| formula | symmetry | method | result | lab value |
|---|---|---|---|---|
| Ga5 Ir2 La1 | Immm, #71 | r2SCAN | reflectance (450 nm) 48 %; reflectance (550 nm) 51 %; reflectance (633 nm) 55 %; reflectance (650 nm) 55 % | - |
| Au1 Mg3 Rh1 | Cmcm, #63 | r2SCAN | states at the Fermi level per eV per atom of its element (Rh 4d) 0.62; states at the Fermi level per eV per atom of its element (Au 5d) 0.070 | - |
| C$_{13}$H$_{13}$BrN$_2$O$_4$ | P$\bar{1}$, #2 | r²SCAN+rVV10 | mean electron mass 34.00 m_e | - |
| PuNbO6 | R-3 | r²SCAN shifted to the HSE06 gap | refractive index at 589 nm (across c) 3.06; refractive index at 589 nm (along c) 3.10 | - |
| As1 Au1 Cu2 S4 | I$\bar{4}$2m, #121 | r2SCAN | states at the Fermi level 0.006 per eV per atom | - |
| Fe2 Ga5 Sc4 | P2/m, #10 | r2SCAN | energy of formation -0.39 eV/atom | - |
| C$_{14}$H$_{26}$NiO$_6$ | P$\bar{1}$, #2 | r²SCAN+rVV10 shifted to the HSE06 gap | refractive index at long wavelengths 1.65; electronic permittivity 2.71; refractive index at 589 nm 1.67; birefringence at long wavelengths 0.201; birefringence at 589 nm 0.234; Abbe number 32 | - |
| Al1 Mn1 Mo1 Ru1 | F$\bar{4}$3m, #216 | r2SCAN | interband ε2 (3 eV) 21; interband ε2 (5 eV) 11 | - |
| Co4 Ge2 Zn1 | R$\bar{3}$m, #166 | r2SCAN | energy of formation 0.10 eV/atom | - |
| Au2 Bi3 Sr2 | C2/m, #12 | r²SCAN+rVV10 | elastic constant (C44) 24.0 GPa; elastic constant (C55) 18.0 GPa; elastic constant (C66) 31.1 GPa; elastic constant (C15) 1.1 GPa; elastic constant (C25) 0.0 GPa; elastic constant (C35) 6.9 GPa | - |
| Co3 Mn4 | R$\bar{3}$, #148 | r2SCAN | resistivity times mean free path along worst axis 19.3 ×10⁻¹⁶ Ω m²; spin polarisation of current 71 % | - |
| Ge1 Pd1 Pt2 | C2/m, #12 | r2SCAN | elastic constant (C46) 14.5 GPa | - |
| F9 Rb3 Sr1 Zn2 | P$\bar{3}$m1, #164 | r2SCAN | hole mass (in the ab plane) 2.5 m_e; hole mass (along c) 2.6 m_e | - |
| As | P$\bar{3}$m1, #164 | r²SCAN+rVV10 | field gradient Vzz (As) -9.65 ×10²¹ V/m²; field gradient's asymmetry (As) 0.00; quadrupole coupling size (As) 72.6 MHz; highest NQR line (As) 36.3 MHz | As (R-3m): quadrupole coupling 45.444 MHz (for As, for ⁷⁵As, at 298 K, by nuclear quadrupole resonance, on a polycrystal), NQR frequency 22.72 MHz (for As, for ⁷⁵As, at room temperature, by pulsed nuclear quadrupole resonance, on a powder) |
| O8 Se2 Tl1 V1 | C2/m, #12 | r2SCAN | energy of formation -1.17 eV/atom | - |
| Ca2 Ir1 Rh1 Sb2 | Ibam, #72 | r2SCAN | field gradient Vzz (Sb) -10.8 ×10²¹ V/m²; field gradient's asymmetry (Sb) 0.10; quadrupole coupling size (Sb) 142 MHz; highest NQR line (Sb) 42.5 MHz | - |